Simulation summary

AgBP$_{2}$S$_{6}$, ultrathin sheet / r²SCAN+rVV10 / electron effective mass 0.70 m0
ZrSn2SiO8 (P3m1) / PBEsol / V/N 25.7 Å³/atom
ordered BaZr$_{0.5}$Ti$_{0.5}$O$_{3}$ (P4/mmm), -3% biaxial strain in the (001) plane / PBEsol (remark: doubtful) / electron effective mass 0.62 m0
Pb7Si3 (R3m) / PBEsol / crystallographic density D$_{x}$ 7.687 g/cm^3 / nearest-neighbor distance averaged over all atoms 2.754 angstrom / length of lattice vector a 4.243 angstrom / c 63.78 angstrom / average nearest-neighbor distance at the 4-coordinate Pb site 2.959 angstrom
cubic Ag$_{2}$O (Pn$\bar{3}$m), +1.6% biaxial strain in the (110) plane, other dimensions held / PBEsol (remark: without LO-TO splitting) / maximum zone-center phonon frequency (no LO-TO splitting) 538 cm^-1; vs measured: unstrained Ag2O (Pn-3m): highest zone-centre phonon = 540 cm⁻¹ (powder, 300 K, far-infrared absorption)
Ti$_{2}$Ta$_{2}$NbCo$_{5}$ (P4/mmm), +3% biaxial strain in the (110) plane, other dimensions held / vdW-DF (remark: doubtful) / strain-induced change in total energy 30.86 meV per atom
Zn2Cl3Br (P3m1) / PBE+D3(BJ) / hole eff. mass (directional harmonic avg.) 0.808 m0 / Voigt–Reuss–Hill shear modulus 11.73 GPa / Young's modulus E in the Hill approximation 30.42 GPa / elastic constant C$_{11}$ 71.85 GPa / elastic constant C$_{12}$ 31.09 GPa
AgInCuSn (Pm), at 1.5 GPa / PBE / V/N 20.5 Å³/atom
Zr4IrCu3 (P4/mmm) / MACE-MPA-0 (machine-learned potential) / Voigt–Reuss–Hill shear modulus 33.69 GPa / Young's modulus E in the Hill approximation 92.38 GPa / elastic constant C$_{11}$ 152.1 GPa / elastic constant C$_{12}$ 106.9 GPa / elastic constant C$_{13}$ 105.0 GPa / elastic constant C$_{33}$ 137.8 GPa
Tl$_{3}$BiCl$_{6}$ (Fm$\bar{3}$m) / MACE-MPA-0+D3(BJ) (machine-learned potential) / lowest optical phonon frequency at Γ (imaginary shown as negative) -75.44 cm^-1
La$_{4}$TeS$_{3}$O$_{4}$ (Cm), +0.5% biaxial strain in the (100) plane / PBE / V/N 20.8 Å³/atom
SnCSi$_{2}$O$_{8}$ (P3m1), at 4.5 GPa / HSE06@PBE / calculated smallest direct gap 5.016 eV
ordered In$_{0.5}$Al$_{0.5}$Sb (P$\bar{4}$m2) / PBE0@PBE / calculated energy gap 1.78 eV
CdZn$_{2}$Te$_{3}$ (P3m1) / HSE06@PBE / calculated smallest direct gap 1.473 eV
Si$_{2}$GeO$_{6}$ (C222), +1% uniaxial strain along [100] / PET-OMat-S (machine-learned potential) / strain-induced change in total energy 0.572 meV per atom / uniaxial stress (tension positive) 1.210 GPa
Pb$_{2}$AlTaO$_{6}$ (P4/mmm), -1% biaxial strain in the (001) plane / HSE06@PBE / calculated energy gap 3.08 eV
Cr4C3N (Pm-3m) / r²SCAN+rVV10 (remark: not the ground state) / total magnetic moment per atom 0.99 Bohr magnetons per atom
Na$_{2}$PdO$_{6}$ (R$\bar{3}$) / HSE06 / calculated smallest direct gap 1.652 eV
CuMnO$_{2}$ (P$\bar{1}$), +1.5% biaxial strain in the (001) plane / PBEsol / total magnetic moment per atom 0.00 Bohr magnetons per atom
FeVO$_{4}$-II, +2.25% shear strain between [001] and [010] / r2SCAN (remark: not the ground state) / nearest-neighbor distance averaged over all atoms 1.755 angstrom / shortest V nearest-neighbour distance 1.668 angstrom / maximum distance from V to its first-shell neighbors 1.778 angstrom
Nb5N6 (P63/mcm) / r2SCAN (remark: doubtful) / density of states within about 0.4 eV of the Fermi energy 0.283 states/eV per atom
W2Ti (Fmmm) / PET-OMat-S (machine-learned potential) / formation energy from the elements -0.03 eV/atom
ordered Ba$_{0.5}$Ca$_{0.5}$NbO$_{3}$ (P4/mmm), -3% biaxial strain in the (001) plane / revPBE / strain-induced change in total energy 28.78 meV per atom / direction-averaged in-plane stress σ$_{ip}$ (positive for tension) -12.23 GPa
TiV$_{3}$O$_{8}$ (Pmm2) / r2SCAN (remark: doubtful: it includes the strain energy of another functional's geometry) / formation energy from the elements -2.78 eV/atom
WSe$_{2}$, ultrathin sheet / PBEsol / nearest-neighbor distance averaged over all atoms 2.524 angstrom / thickness d from the bottommost to the topmost atom 3.349 angstrom / length of lattice vector a 3.270 angstrom / average nearest-neighbor distance at the 3-coordinate Se site 2.524 angstrom
BP (P6$_{3}$/mmc), +0.5% uniaxial strain along [1-100] / GFN1-xTB (tight binding) / strain-induced change in total energy 0.435 meV per atom / uniaxial stress (tension positive) 1.781 GPa
2H-WSSe / PBE+D3(BJ) / V/N 18.6 Å³/atom
Ga$_{3}$PAsSb (Cm) / LDA (remark: doubtful: the gap is so narrow that the bands may be inverted) / electron effective mass 0.03 m0
ordered Sn$_{0.5}$Ge$_{0.5}$Bi$_{2}$Se$_{4}$ (C2/m) / GFN1-xTB (tight binding) / bulk elastic modulus 53 GPa
WReS$_{4}$ (P$\bar{6}$m2), at 3 GPa / rev-vdW-DF2 / length of lattice vector a 3.132 angstrom / c 11.88 angstrom / crystallographic density D$_{x}$ 8.194 g/cm^3 / nearest-neighbor distance averaged over all atoms 2.405 angstrom / shortest Re nearest-neighbour distance 2.402 angstrom / maximum distance from Re to its first-shell neighbors 2.402 angstrom
MoRuN (I-4m2), at 8 GPa / PBE / V/N 11.6 Å³/atom
In4GaAsSb4 (R-3m), at 2 GPa / LDA (remark: doubtful) / density of states within about 0.2 eV of the Fermi energy 0.555 states/eV per atom